Simulation summary

- Ge4S2SeTe (Pm): rev-vdW-DF2 d_min(Se–first shell) 2.603 Å, longest Se–X distance (X = first-shell neighbor) 2.613 Å
- YScAl4N6 (Cm), +1.5% biaxial strain in the (001) plane, other dimensions held: r2SCAN calculated Eg 1.81 eV
- trigonal ordered Mg0.25Zn0.75S0.75Te0.25 (P3m1), uniaxial strain ε = +3% along [11-20]: MACE-MPA-0 (machine-learned potential) min. optical phonon freq. at Γ (imag. as negative) 39.54 cm⁻¹
- orthorhombic Co2Rh2Ru2TaTi (Pmmm), -2.4% biaxial strain parallel to (001): PBEsol mean atomic volume 12.9 Å³/atom
- elemental bismuth-II: PBEsol theoretical density 10.74 g cm⁻³, average distance from each atom to its closest neighbor 3.177 Å, cell parameter a 6.931 Å, cell length b 6.057 Å, unit-cell parameter c 3.342 Å, interaxial angle β in the conventional cell 112.9 ° [experiment: Bi (A7, R-3m): density 9.8 g/cm³ (293 K)]
- cubic ordered AlAs0.75P0.25 (P-43m): PBE effective mass of electrons 0.31 m_0
- tetragonal AsCe2GaSb4 (I4mm), -2.4% biaxial strain parallel to (001): PBEsol density of states within about 0.2 eV of the Fermi energy 0.925 states/eV per atom, strain energy 12.31 meV atom⁻¹, avg. in-plane stress (+ = tension) -3.409 GPa
- Ga4AsP3 (P-43m): r2SCAN calculated Eg 1.59 eV [experiment: GaP0.75As0.25 (alloy, F-43m): band gap 2.12 eV (300 K, indirect, single-crystal epitaxial film, optical measurement)]
- monoclinic AlGaIn4S3Se3 (Cm): HSE06@PBE calculated Eg^dir 2.088 eV
- MgTi2CrO6 (P1): r2SCAN magnetic moment 0.00 μB/atom
- orthorhombic potassium bismuth disulfide (KBiS2) (Imma): PBEsol energy difference ΔE with respect to the R-3m ordered configuration 133.8 meV atom⁻¹
- monoclinic ordered Sn0.5Ge0.5Te (P21/m): HSE06@PBE calculated Eg 0.40 eV
- tetragonal FeNbO6Pb2 (P4/mmm): PET-OMat-S (machine-learned potential) mean atomic volume 13.3 Å³/atom
- tungsten(IV) sulfide (WS2), freestanding sheet, in-plane εxx = εyy = +3%: rev-vdW-DF2 work function 5.92 eV
- monoclinic Ge7Si5 (Cm), under an applied pressure of 3 GPa: GFN1-xTB (tight binding) mean atomic volume 22.4 Å³/atom
- cubic dilithium oxide (Li2O) (Pn-3m): rigid-ion Morse (force field) (remark: without LO-TO splitting) highest optical phonon frequency at Γ 966 cm⁻¹ [experiment: Li2O (antifluorite, Fm-3m): highest zone-centre phonon 520 cm⁻¹ (powder, Raman spectroscopy)]